{"formula": "In2Sb4S8ClF", "sg": "Cm", "xc": "SevenNet-0+D3(BJ) (machine-learned potential)", "volume [Å³ per atom]": 22.8}
{"formula": "ordered WAl0.5In0.5O4", "sg": "C2/c", "xc": "DFT-PBEsol", "volume [Å³ per atom]": 11.1}
{"formula": "ordered Ge0.4Si0.6", "sg": "C2/c", "xc": "DFT-r2SCAN", "volume [Å³ per atom]": 21.1}
{"formula": "Rb2TiBr4Cl2", "sg": "I4/mmm", "xc": "DFT-PBEsol", "volume [Å³ per atom]": 29.9}
{"formula": "lanthanum sesquisulfide (La2S3)", "sg": "R-3c", "xc": "rSCAN", "volume [Å³ per atom]": 29.6, "lab value": "La2S3 (Pnma): volume = 25.78 Å³/atom (diffraction)"}
{"formula": "zirconium dioxide (ZrO2)", "sg": "C2/m", "xc": "r2SCAN+D3(BJ)-ATM", "volume [Å³ per atom]": 14.8, "lab value": "ZrO2 (P21/c): volume = 11.70 Å³/atom (diffraction)"}
{"formula": "HfRhAs", "sg": "P-62m", "xc": "DFT-r2SCAN", "volume [Å³ per atom]": 16.3}
{"formula": "GaSnBi", "sg": "Cm", "xc": "DFT-HSE06", "remark": "doubtful: the k-mesh, or the interpolation on it, may be too coarse", "volume [Å³ per atom]": 25.7}
{"formula": "ordered Al0.75In1.25O3", "sg": "Imm2", "xc": "SevenNet-0 (machine-learned potential)", "volume [Å³ per atom]": 12.1}
{"formula": "Li4LaSb3O8", "sg": "I4mm", "xc": "SevenNet-0 (machine-learned potential)", "volume [Å³ per atom]": 13.8}
{"formula": "CrPtNi3", "sg": "C2/m", "xc": "DFT-r2SCAN", "volume [Å³ per atom]": 11.6}
{"formula": "Ga3Al2N3SbAs", "sg": "Cm", "xc": "PET-OMat-S (machine-learned potential)", "volume [Å³ per atom]": 16.0}